{"compound": "MgLu2GeO6", "space_group": "R3", "system": "+2.4% biaxial strain in the (0001) plane, other dimensions held", "method": "PBEsol", "static dielectric constant κ": 15.7}
{"compound": "CsBrF2", "space_group": "Pnnm", "system": "+1% biaxial strain in the (010) plane", "method": "PBEsol", "static dielectric constant κ": 6.0}
{"compound": "LiVF6", "space_group": "C2/m", "system": "-1.2% uniaxial strain along [001]", "method": "r2SCAN+D3(BJ)", "static dielectric constant κ": 7.2}
{"compound": "AuAlSe2", "space_group": "C2/c", "method": "r²SCAN", "static dielectric constant κ": 12.8}
{"compound": "LaPbSbO6", "space_group": "P312", "system": "at 10 GPa", "method": "PBEsol", "static dielectric constant κ": 18.3}
{"compound": "Sc2S3", "space_group": "R-3", "system": "at 0.5 GPa", "method": "r²SCAN", "static dielectric constant κ": 18.5}
{"compound": "CsN3", "space_group": "R-3m", "method": "PBEsol", "static dielectric constant κ": 5.0}
{"compound": "Cs4Na4PoTe3", "space_group": "I4mm", "method": "PBEsol", "static dielectric constant κ": 8.8}
{"compound": "CuCNSe", "space_group": "P63mc", "system": "on the lattice of CuCNS", "method": "PBEsol", "static dielectric constant κ": 6.8}
{"compound": "BeZn3S2Se2", "space_group": "Amm2", "method": "r²SCAN", "static dielectric constant κ": 8.7}
{"compound": "HfTiN2O", "space_group": "I4mm", "system": "-0.8% biaxial strain in the (110) plane", "method": "BLYP+U", "static dielectric constant κ": 23.4}
{"compound": "Fr2Ga2P2O", "space_group": "C2/m", "method": "PBEsol", "remark": "doubtful", "static dielectric constant κ": 12.7}
{"compound": "SrNiSeO6", "space_group": "P312", "method": "PBEsol", "remark": "doubtful", "static dielectric constant κ": 11.2}
{"compound": "Al2Si2SO5", "space_group": "Cm", "method": "PBEsol", "static dielectric constant κ": 9.0}
{"compound": "CsZn2BO3Cl2", "space_group": "R32", "method": "PBEsol", "static dielectric constant κ": 5.0}
{"compound": "Mg4Ga2AsPN8", "space_group": "Pm", "method": "PBEsol", "static dielectric constant κ": 9.3}
{"compound": "Cs2PdH4", "space_group": "P42/mnm", "system": "+2.4% uniaxial strain along [001]", "method": "PBEsol", "static dielectric constant κ": 6.3}
{"compound": "Sn2Nb2O7", "space_group": "C2/m", "method": "r²SCAN", "static dielectric constant κ": 46.6}
{"compound": "ZrF4", "space_group": "Fddd", "system": "on the lattice of PtF4", "method": "PBEsol", "static dielectric constant κ": 13.0}
{"compound": "LaLuCu2O2Se2", "space_group": "P4mm", "system": "-2.4% uniaxial strain along [100], other dimensions held", "method": "r2SCAN+D4", "static dielectric constant κ": 18.0}
{"compound": "CsNaCdO2", "space_group": "C2/m", "method": "PBEsol", "remark": "doubtful", "static dielectric constant κ": 14.2}
{"compound": "Ba2ZnH6", "space_group": "P-3m1", "system": "-1.2% biaxial strain in the (0001) plane", "method": "r2SCAN+D4", "static dielectric constant κ": 14.8}
{"compound": "CaMg2CdO4", "space_group": "Cmmm", "system": "-3% biaxial strain in the (001) plane", "method": "r²SCAN", "remark": "doubtful: two programs disagree under PBEsol", "static dielectric constant κ": 28.0}
{"compound": "LiBSe2", "space_group": "I-42d", "method": "r2SCAN+D3(BJ)", "static dielectric constant κ": 7.8}
{"compound": "ordered HfSi0.5Ge0.5O4", "space_group": "C222", "method": "r²SCAN", "static dielectric constant κ": 14.5}
{"compound": "BeCdSnSiP4", "space_group": "I-4", "method": "PBEsol", "static dielectric constant κ": 13.5}
{"compound": "Ba2NF", "space_group": "R-3m", "system": "at 8 GPa", "method": "PBEsol", "remark": "doubtful", "static dielectric constant κ": 88.1}
{"compound": "ordered Cs0.5K0.5C4N3", "space_group": "Cm", "method": "r²SCAN", "static dielectric constant κ": 3.8}
{"compound": "AlP", "space_group": "P42/mnm", "system": "+1.5% biaxial strain in the (100) plane", "observed": "unstrained AlP (F-43m): static permittivity 9.8 (compilation)", "method": "r2SCAN+D3(BJ)-ATM", "static dielectric constant κ": 9.5}
{"compound": "BaHBrCl", "space_group": "Pm", "system": "-0.5% biaxial strain in the (001) plane", "method": "PBEsol", "static dielectric constant κ": 8.7}
{"compound": "ordered Cd0.25Zn0.75Te", "space_group": "R3m", "method": "PBEsol", "remark": "doubtful", "static dielectric constant κ": 11.8}
{"compound": "K2SeS", "space_group": "P63mc", "system": "+4.5% biaxial strain in the (0001) plane", "method": "r²SCAN", "static dielectric constant κ": 7.8}